Calculated properties

| Crystal | Symmetry | Case | Method | Remark | Result | lab value |
|---|---|---|---|---|---|---|
| ilmenite AgSbO$_3$ | - | - | DFT-HSE06 | - | computed band gap 1.82 eV | optical gap = 2.5 eV (at room temperature, by spectroscopic ellipsometry, on a pressed pellet) |
| Mn2FeGe | I-4m2 | - | DFT-r2SCAN | - | density 7.63 g/cm³; cohesive energy 3.86 eV/atom; states at Fermi level 0.441 per eV per atom | - |
| monoclinic NaTlBr$_4$ | P2$_1$/c | - | DFT-r2SCAN | - | electronic permittivity by r2SCAN 3.56 | - |
| hexagonal Cr$_2$Ga$_2$C | P6$_3$/mmc | - | DFT-r2SCAN | - | shear modulus 96 GPa; Young's modulus 234 GPa | - |
| cubic VCo | Pm-3m | - | the RPA on formation and cohesion (on r2SCAN's orbitals) | from ferromagnetic hcp Co | formation energy by the RPA -0.06 eV per atom | - |
| Y2Fe3CoGe4 | P-4m2 | (104) surface | DFT-r2SCAN | - | surface energy 1.33 J/m² | - |
| VS3 | P21/m | - | r2SCAN+rVV10 | - | largest atomic moment 1.07 μB; magnetisation 0.00 T; lead of parallel spins over the best other order -36 meV per magnetic atom | - |
| orthorhombic CrOsO$_4$ | Pnc2 | - | r2SCAN+U | - | magnetic moment 0.00 μB per atom | - |
| monoclinic Ru$_2$O$_5$ (100) | C2/c | - | DFT-r2SCAN | - | surface energy 1.10 J/m² | - |
| orthorhombic Nb$_2$SeO$_6$ | Immm | - | r2SCAN+rVV10 | - | largest atomic moment 0.26 μB; magnetisation 0.00 T; lead of parallel spins over the best other order -25 meV per magnetic atom | - |
| rhombohedral Nb$_8$Fe$_{15}$Ru | R-3m | - | DFT-PBEsol | - | volume 12.7 Å³ per atom | - |
| orthorhombic MgB$_2$O$_4$ | Pccn | - | diffusion Monte Carlo on cohesion (with LDA's fixed nodes) | - | cohesive energy by diffusion Monte Carlo 6.34 eV per atom | - |
| orthorhombic InNbTe$_3$ | Amm2 | - | r2SCAN+rVV10 | the magnetic order is undecided | magnetic moment 0.01 μB per atom | - |
| orthorhombic MnTiIrO$_6$ | Pmn2$_1$ | - | r2SCAN+U | - | largest atomic moment 3.07 μB; magnetisation 0.25 T; lead of parallel spins over the best other order 6 meV per magnetic atom | - |
| orthorhombic TiCu$_3$Si$_3$ | Amm2 | compare: mixture | BEEF-vdW | - | formation energy in BEEF-vdW -0.216 eV per atom; spread of the formation energy over BEEF-vdW's ensemble 0.158 eV per atom; spread of the energy above the mixture of its competing phases 22 meV per atom; share of the ensemble in which it lies below the mixture of its competing phases 4 % | - |
| tetragonal Fe$_2$Ir$_4$ZnAl | P4/mmm | - | DFT-r2SCAN | - | formation energy -0.46 eV per atom | - |
| rhombohedral CrGa | R-3m | - | DFT-PBEsol | - | magnetic moment 0.11 μB per atom | - |
| orthorhombic PrH$_3$ | Pnnm | - | DFT-r2SCAN | - | formation energy -0.61 eV per atom | - |
| monoclinic ZrSnGe | C2/m | - | DFT-r2SCAN | - | density 7.39 g/cm³; energy above competing phases 69 meV/atom; cohesive energy 4.79 eV/atom; states at Fermi level 0.32 per eV per atom | - |
| orthorhombic CrMo$_2$BO$_6$ | Pnma | - | r2SCAN+U | - | formation energy -2.18 eV per atom | - |
| orthorhombic Pd$_8$Si | Cmcm | - | PET-MAD, harmonic, on a structure that the potential relaxed and DFT didn't | - | lowest optical phonon at Γ (negative if imaginary) by a learned potential 39 cm⁻¹; highest phonon at Γ without the LO shift by a learned potential 362 cm⁻¹; lowest phonon among the waves that double the cell (negative if imaginary) by a learned potential 21 cm⁻¹; most imaginary phonon (negative, or 0 if there is none) by a learned potential 0 cm⁻¹; top of the phonon spectrum by a learned potential 362 cm⁻¹; mean phonon frequency by a learned potential 154 cm⁻¹ | - |
| orthorhombic Sc$_2$Ge$_5$ | Pmmn | - | the RPA on the rivals' mixture (on r2SCAN's orbitals) | - | energy above the rivals' mixture by the RPA 49 meV per atom | - |
| monoclinic V$_4$SiAs$_4$ | P2$_1$/m | - | r2SCAN+rVV10 | - | volume 15.1 Å³ per atom | - |
| orthorhombic CuBe$_4$O$_5$ | Imma | - | r2SCAN+U | - | magnetic moment 0.00 μB per atom | - |